DFT results

Within r2SCAN+rVV10, CrF<sub>3</sub> [Fddd] is found to have a formation energy of -3.03 eV per atom. Experimentally, CrF3 (R-3c) has a formation enthalpy of -1147 kJ/mol (298.15 K, critical assessment of measured equilibria).
Within r2SCAN+rVV10, MoTe [P6<sub>3</sub>/m] is found to have a crystallographic density D<sub>x</sub> of 6.83 g/cc, a signed distance to the hull of all other phases (positive above) of 14 meV atom⁻¹, a cohesive energy E<sub>c</sub> of 4.49 eV per atom and a density of states at the Fermi level of 0.43 per eV per atom.
Within HSE06, glaserite-type V<sub>2</sub>LuK<sub>3</sub>O<sub>8</sub> is found to have a theoretical E<sub>g</sub>^dir of 5.11 eV.
Within r2SCAN+rVV10, WTaS [P4/nmm] is found to have a formation energy of -0.23 eV per atom.
defect chalcopyrite CdGa2Se4 [I-4] was studied in r2SCAN, on the structure from HSEsol, of the electrons alone, at long wavelengths, where its refractive index from the r2SCAN meta-GGA equals 2.569 and its r2SCAN birefringence equals 0.008.
Within a learned potential, which relaxed it where DFT didn't, TaBe4C3 [R-3m] is found to have a volume V from ML-potential-only geometry optimization of 7.84 Å³ per atom, a ΔE<sub>f</sub> (MLIP-only relaxation) of -0.386 eV per atom and a MLIP E<sub>hull</sub> (MLIP-relaxed structure) of 61 meV atom⁻¹.
Within r2SCAN, AuCeSb [P6<sub>3</sub>/mmc] is found to have a volume of 26.4 Å³ per atom. When it is measured, the volume is 25.56 Å³/atom (295 K, diffraction).
Ni<sub>6</sub>SiO<sub>8</sub> [Fm-3m] (start: HSE06) was studied in DFT (HSE06), where its bandgap of the HSE06 calculation used as input to G0W0 equals 4.70 eV.
Within r2SCAN+rVV10, Cs2LiScCl6 [P-3m1] is found to have a G of 10.1 GPa and an E-modulus of 26 GPa.
Within r2SCAN+U, CrLiNa<sub>2</sub>F<sub>6</sub> [P2<sub>1</sub>/c] is found to have a volume of 10.9 Å³ per atom.
Within r2SCAN+U, TlCrCl3 [Cc] is found to have a theoretical band gap of 1.02 eV.
Within r2SCAN, LiCr3O8 [C2/m] is found to have a crystallographic density D<sub>x</sub> of 3.45 g/cc, a signed distance to the hull of all other phases (positive above) of -23 meV atom⁻¹ and a cohesive energy E<sub>c</sub> of 4.92 eV per atom.
In<sub>3</sub>Ni<sub>5</sub> [Cmcm] was studied in r2SCAN, where its formation energy equals -0.11 eV per atom.
GaYb<sub>2</sub> [Pnma] was studied in r2SCAN, where its crystallographic density D<sub>x</sub> equals 8.88 g/cc, its signed distance to the hull of all other phases (positive above) equals -20 meV atom⁻¹, its cohesive energy E<sub>c</sub> equals 2.78 eV per atom and its density of states at the Fermi level equals 1.62 per eV per atom.
Ba<sub>2</sub>As [I4/mmm] was studied in r2SCAN+rVV10, where its theoretical band gap equals 0.00 eV.
Cs2CuAuF8 [Immm] was studied in r2SCAN, where its net magnetic moment μ equals 0.00 μ_B/atom.
PdGeI<sub>6</sub> [R-3] was studied in rev-vdW-DF2, where its net magnetic moment μ equals 0.00 μ_B/atom.
IrNiP [P4/nmm] was studied in r2SCAN, where its crystallographic density D<sub>x</sub> equals 12.97 g/cc, its cohesive energy E<sub>c</sub> equals 5.48 eV per atom and its density of states at the Fermi level equals 0.086 per eV per atom.
Within r2SCAN, NaSb(BO3)2 [R-3] is found to have a formation energy of -2.21 eV per atom.
Within HSEsol, AlMg<sub>2</sub>AgS<sub>4</sub> [Pmn2<sub>1</sub>] is found to have a net magnetic moment μ of 0.00 μ_B/atom.
AlScCO [P6<sub>3</sub>mc] was studied in r2SCAN+D4, where its crystallographic density D<sub>x</sub> equals 3.61 g/cc.
Within r2SCAN, NbBeCsO<sub>4</sub> [P6<sub>3</sub>] is found to have a net magnetic moment μ of 0.00 μ_B/atom.
NiRe2O8 [P-3m1] was studied in HSE06, where its theoretical band gap equals 4.93 eV.
Cu<sub>2</sub>PbO<sub>3</sub> [Cmme] was studied in r2SCAN, where its net magnetic moment μ equals 0.00 μ_B/atom.